DFT results

Calculations on the (010) surface of NaNO2 [Imm2] (5.4 Å film) with BLYP yield a computed electronic band gap of 2.57 eV. Measurements on bulk NaNO2 (Imm2) find an optical gap of 3.14 eV (293 K).

With PBEsol, we obtain for the (11-20) face of ZrWC2 [P-6m2, #187] (6.2 Å thick layer) a computed electronic band gap of 0.00 eV.

With HSE06@PBE, we obtain for the (100) face of PbFBr [P4/nmm, #129] (6.2 Å thick layer) a computed electronic band gap of 3.51 eV.

Calculations on K2Au2GeSe4 [Fddd, #70] with LDA yield a computed electronic band gap of 1.18 eV.

Calculations on Al2AsSb [R3m, #160] with LAK yield a computed electronic band gap of 1.06 eV.

With RPBE, we obtain for Mg4ZnCdO6 [Pm, #6] a computed electronic band gap of 2.19 eV.

With RPBE, we obtain for Sc2TiSiO7 [Cm, #8] a computed electronic band gap of 4.18 eV.

Calculations on In2GaAl3P6 [Cm, #8] with HSE06 yield a computed electronic band gap of 2.13 eV.

With PBEsol, we obtain for the (001) face of diamond cubic silicon [Fd-3m, #227] (4.1 Å film with H-terminated surfaces) a computed electronic band gap of 2.07 eV. Measurements on bulk Si (crystalline, Fd-3m) find a band gap of 1.1 eV.

Calculations on the (001) face of rock-salt aluminum nitride (8.1 Å thick layer) with PBEsol yield a computed electronic band gap of 3.34 eV. Experiment gives bulk AlN (2H, P63mc) a band gap of 6.2 eV (300 K).

With PBEsol0, we obtain for MoCr2Ge6 [C222, #21] (remark: doubtful: the step to a band edge, which was taken from another method's bands, may not hold here) a computed electronic band gap of 1.44 eV.

Calculations on a freestanding sheet of lead bromide [Cmce, #64] (N = 4 layers) with PBE yield a computed electronic band gap of 2.53 eV. As measured, bulk PbBr2 (Pnma) has an optical gap of 3.93 eV (8 K, two-photon excitation spectroscopy).

Calculations on a freestanding sheet of platinum dioxide [P63mc, #186] (1-layer-thick film) with HSE06@PBE yield a computed electronic band gap of 3.21 eV. Experiment gives PtO2 (P-3m1) a band gap of 1.3 eV (film, optical).

Calculations on MgPt2Al [P21, #4] with PBEsol yield a computed electronic band gap of 0.00 eV.

With LDA, we obtain for a freestanding sheet of W2SSe3 [P2/m, #10] (1-layer-thick film) a computed electronic band gap of 1.64 eV.

With HSE06+D3(BJ), we obtain for Al2SeS [R3m, #160] a computed electronic band gap of 2.00 eV.

With PBEsol, we obtain for the (001) face of rutile tin dioxide [P42/mnm, #136] (4.8 Å thick layer) a computed electronic band gap of 0.49 eV. In the lab, bulk SnO2 (rutile, P42/mnm) shows a band gap of 3.8 eV (powder, UV-vis-NIR diffuse reflectance).

Calculations on a sheet of Janus PtSSe [P3m1] (4 layers) with rev-vdW-DF2 yield a computed electronic band gap of 0.00 eV.

With HSE06@PBE, we obtain for the (010) face of Ba3P4 [Fdd2, #43] (18.3 Å thick layer) a computed electronic band gap of 1.02 eV.

With PBEsol, we obtain for the (010) surface of NiSi [Pmmn] (11.5 Å film) a computed electronic band gap of 0.00 eV. When bulk NiSi (Pnma) is measured, the band gap is 0 eV (metallic, no gap).

Calculations on a film with its surfaces parallel to the (101) planes of zinc thiogallate (≈9-Å-thick layer, indices in the ordered crystal's lattice basis) with HSE06@PBE yield a computed electronic band gap of 3.22 eV.

Calculations on bismuth telluride [R-3m, #166] with LDA yield a computed electronic band gap of 0.15 eV. In experiments on Bi2Te3 (R-3m), the band gap is 0.13 eV (rhombohedral tetradymite, earlier experiments).

With r2SCANh, we obtain for Ga2PAs [P3m1, #156] a computed electronic band gap of 1.62 eV. In the lab, GaP0.5As0.5 (alloy, F-43m) shows a band gap of 2.05 eV.

Calculations on the (010) face of IrPtO4 [Cmmm, #65] (12.9 Å thick layer) with PBE yield a computed electronic band gap of 0.00 eV.